First-principles data

* Mg2GeO4 (space group Cmc21): r2SCAN0 theoretical band-gap energy 6.86 eV; vs measured: Mg2GeO4 (spinel, Fd-3m): optical gap = 5.1 eV (film, spectroscopic ellipsometry)
* orthorhombic Rb2PdP2 (space group Cmcm, no. 63): HSE06 theoretical band-gap energy 1.82 eV
* orthorhombic C6O3N6 (space group P212121, no. 19): HSE06 theoretical band-gap energy 5.19 eV
* monoclinic HgZn2Te3 (space group Cc, no. 9): G0W0 with spin-orbit coupling theoretical band-gap energy 1.30 eV
* cubic W2Fe21C6 (space group Fm-3m, no. 225): r²SCAN theoretical band-gap energy 0.00 eV
* rhombohedral Ag2Ta4O11 (space group R-3c, no. 167): HSE06 theoretical band-gap energy 4.15 eV; vs measured: band gap = 3.9 eV (powder)
* tetragonal CaCu2O4 (space group I41/a, no. 88): HSE06 theoretical band-gap energy 2.31 eV
* CuInTe2 (space group I-42d): r2SCAN+rVV10 theoretical band-gap energy 0.45 eV; vs measured: band gap = 0.95 eV
* Sc3SnC (space group Pm-3m): r²SCAN theoretical band-gap energy 0.00 eV
* cubic BaSrSmSbO6 (space group F-43m, no. 216): r²SCAN (remark: 4f levels left out) theoretical band-gap energy 4.56 eV
* tetragonal Be2SeS (space group P-4m2, no. 115): r²SCAN theoretical band-gap energy 2.98 eV
* wurtzite-kesterite Ag2ZnSiS4: G0W0 with spin-orbit coupling theoretical band-gap energy 3.09 eV; vs measured: optical gap = 3.28 eV
* monoclinic InSbO4 (space group P2/c, no. 13): DD-r2SCANH with spin-orbit coupling theoretical band-gap energy 4.01 eV
* monoclinic LaCuSe2 (space group P21/c, no. 14): DD-RSH-CAM with spin-orbit coupling theoretical band-gap energy 1.83 eV
* rhombohedral As2Te2S (space group R-3m, no. 166): HSE06+D3 theoretical band-gap energy 0.84 eV
* cubic Cu6MoO8 (space group Pm-3, no. 200): HSE06 theoretical band-gap energy 2.51 eV